Computed values

Cd2SSe (space group P-4m2), (001)-plane biaxial strain: -0.8% by WC => electron effective mass 0.07 m_e
B1 thallium monochloride by r2SCAN => bulk modulus 22 GPa [measured: TlCl (Pm-3m): bulk modulus 23.5 GPa]
Li2ZrN2 (space group P-3m1), +1.6% biaxial strain in the (0001) plane by r2SCAN => calculated band gap 2.21 eV
fcc Ir (space group Fm-3m) by GFN1-xTB (tight binding) => volume 15.3 Å³/atom [measured: volume 14.15 Å³/atom (diffraction)]
HfMoC (space group P3m1) by r2SCAN (remark: doubtful) => resistivity at 300 K 133.8 μΩ cm
Al2InPAs2 (space group I-4m2), (001)-plane biaxial strain: +0.75% by PET-OMat-S (machine-learned potential) => energy relative to the unstrained cell 0.799 meV/atom, mean in-plane stress, positive in tension 0.693 GPa
MoZrN2 (space group P-6m2) by r2SCAN => lowest optical phonon at the zone centre (negative if imaginary) 128.9 cm⁻¹, resistivity from phonons at 300 K (in the basal plane) 64.08 μΩ cm, resistivity from phonons at 300 K (along c) 105.4 μΩ cm, electron-phonon coupling constant λ 0.546, electrons' mean free path at 300 K 3.020 nm
MoRu3 (space group P4/mmm), lattice fixed to that of W3Mo by CHGNet 0.3.0 (machine-learned potential) => bulk modulus 186 GPa